Calculated properties

Formula & Symmetry & System & Theory & Remark & Result & experimental value \\
\hline
ordered Zr$_{0.5}$Hf$_{0.5}$C (10$\bar{1}$0) surface & R$\bar{3}$m, rhombohedral & 4.7 Å thick film & r²SCAN & - & surface energy per unit area 4.17 J/m2 & - \\
wurtzite ZnSe & P63mc & As substituting for Se, 5.56% As & AM05 & doubtful & net spin magnetic moment per cell 0.188 μB; maximum atom-resolved spin moment 0.056 μB & - \\
VNb$_{4}$Ta$_{3}$C$_{2}$N$_{6}$ & Cm, monoclinic & - & GGA-PBEsol & - & heat of formation -1.07 eV atom⁻¹ & - \\
γ-Zn$_{11}$Ir$_{2}$ & - & neutral Zn monovacancy (V$_{Zn}$) (12-fold site), calculated in a cell of 26 atoms & GGA-PBEsol & - & average outward breathing displacement of the defect's nearest neighbours -0.099 Å; largest displacement magnitude among host-lattice atoms 0.258 Å & - \\
ordered Hf$_{0.5}$Zr$_{0.5}$H$_{2}$ (0 1 0) surface & C2/m, monoclinic & 5.3 Å thick film & PET-OMat-S (machine-learned potential) & - & surface energy per unit area 1.54 J/m2 & - \\
H2CdO2 & P-3m1 & Ga substituting for Cd, 1 in 9 & PBE+D4 & - & theoretical width of the largest electronic gap close to E$_{F}$ 1.633 eV; theoretical highest occupied to lowest unoccupied eigenvalue gap 0.000 eV & H2CdO2 (P-3m1): band gap 4.45 eV (nanostructure, 40 nm, optical absorption) \\
orthorhombic MgSiN$_{2}$ (1 0 0) surface & Pna2$_{1}$, orthorhombic & 5.3 Å thick film & GGA-PBE & - & CBM depth below vacuum 2.54 eV & - \\
scheelite-type HfGeO$_{4}$ & - & - & r2SCAN+rVV10 & - & theoretical width of the largest electronic gap close to E$_{F}$ 4.722 eV; theoretical highest occupied to lowest unoccupied eigenvalue gap 4.722 eV & - \\
Al5GaN6 & P31m & - & WC & - & mean atomic volume 10.7 Å³ per atom & - \\
GaV$_{6}$Ge & Pm$\bar{3}$, cubic & neutral Ge monovacancy (v$_{Ge}$), calculated in a cell of 32 atoms & GGA-PBEsol & - & electronic density of states near the Fermi level (within about 0.4 eV) 1.411 states/eV per atom; net spin magnetic moment per cell 0.000 μB; maximum atom-resolved spin moment 0.000 μB & - \\
CdZn$_{2}$Hg$_{3}$S$_{3}$Se$_{3}$ (10$\bar{1}$0) surface & P31m, trigonal & 18.5 Å thick film & GGA-PBEsol & - & CBM depth below vacuum 4.89 eV & - \\
WP (1 0 0) surface & I4$_{1}$md, tetragonal & 9.6 Å thick film & r²SCAN & - & VBM depth below vacuum 5.03 eV & - \\